Computed values

Ba5P4 (space group Cmce, #64), Si_P (next to 1 P), 1 in 16 by HSE06 (remark: doubtful) => calculated maximum bandgap in the neighbourhood of the Fermi energy 0.706 eV
ScIn2AlN4 (space group R3m), Si substituting for Al, 1 in 4 by HSE06 => calculated maximum bandgap in the neighbourhood of the Fermi energy 1.917 eV, calculated E_LUMO − E_HOMO 0.000 eV
Ba2MnS3 (space group Pnma, #62) by PBEsol (remark: not the ground state) => calculated maximum bandgap in the neighbourhood of the Fermi energy 0.870 eV, calculated E_LUMO − E_HOMO 0.870 eV
ScIn7N8 (space group C2/m), C substituting for N (site 1 of 4), 1 in 16 by HSE06 => calculated maximum bandgap in the neighbourhood of the Fermi energy 0.264 eV, calculated E_LUMO − E_HOMO 0.000 eV, highest spin magnetic moment among all atomic sites 0.244 Bohr magnetons
Hf3PtSe8 (space group P-3m1, #164), Vac_Pt^×, 48-atom cell by M05-2X (remark: doubtful) => calculated maximum bandgap in the neighbourhood of the Fermi energy 1.857 eV, calculated E_LUMO − E_HOMO 1.857 eV
SnPt2S4Se2 (space group P3m1, #156), Se_Sn^×, 36-atom cell by HSE06+D3 => calculated maximum bandgap in the neighbourhood of the Fermi energy 1.262 eV, calculated E_LUMO − E_HOMO 1.262 eV
perovskite potassium tantalate, As_Ta, 25% As by r2SCAN => calculated maximum bandgap in the neighbourhood of the Fermi energy 2.244 eV, calculated E_LUMO − E_HOMO 2.244 eV; vs measured: undoped KTaO3 (Pm-3m): band gap = 3.6 eV (powder, diffuse reflectance absorption spectroscopy)
H6PNO4 (space group I-42d), Ge substituting for P, 1 in 4 by vdW-DF-cx (remark: doubtful: the cell's symmetry or starting geometry may have kept it from a lower structure) => calculated maximum bandgap in the neighbourhood of the Fermi energy 4.989 eV, calculated E_LUMO − E_HOMO 0.000 eV; vs measured: undoped H6PNO4 (I-42d): optical gap = 6.8 eV (approximate one-photon absorption edge)
HfSnGe2O8 (space group Cmmm), S substituting for O (next to 2 Ge and 1 Hf), 1 in 32 by r2SCAN => calculated maximum bandgap in the neighbourhood of the Fermi energy 1.822 eV, calculated E_LUMO − E_HOMO 1.822 eV
RbScCr2O8 (space group C2/m, #12) by HSE06 => calculated maximum bandgap in the neighbourhood of the Fermi energy 3.860 eV, calculated E_LUMO − E_HOMO 3.860 eV
Tl2ZrCl4Br2 (space group C2/m, #12), S_Br, 1 in 8 by PBE0 (remark: doubtful) => calculated maximum bandgap in the neighbourhood of the Fermi energy 2.438 eV
Al7N2As5 (space group Cm, #8) by HSE06 => calculated maximum bandgap in the neighbourhood of the Fermi energy 0.381 eV, calculated E_LUMO − E_HOMO 0.381 eV
TeS (space group P212121, #19) by MN12-SX => calculated maximum bandgap in the neighbourhood of the Fermi energy 1.636 eV, calculated E_LUMO − E_HOMO 1.636 eV
MgZnSiO4 (space group Pmc21), Ag substituting for Mg, 1 in 4 by HSE06 => calculated maximum bandgap in the neighbourhood of the Fermi energy 2.408 eV, calculated E_LUMO − E_HOMO 1.678 eV, total magnetization of the cell 1 Bohr magnetons, highest spin magnetic moment among all atomic sites 0.469 Bohr magnetons
Cd3Zn3S4Te2 (space group P3m1, #156), Sb_Te (site 2 of 2), 1 in 8 by r2SCAN+rVV10 (remark: doubtful: the moment doesn't fit the electron count, so bands are partly filled on this k-mesh) => calculated maximum bandgap in the neighbourhood of the Fermi energy 0.303 eV, calculated E_LUMO − E_HOMO 0.000 eV
Be2HgZnSe4 (space group Cm, #8) by HSE06 => calculated maximum bandgap in the neighbourhood of the Fermi energy 2.094 eV, calculated E_LUMO − E_HOMO 2.094 eV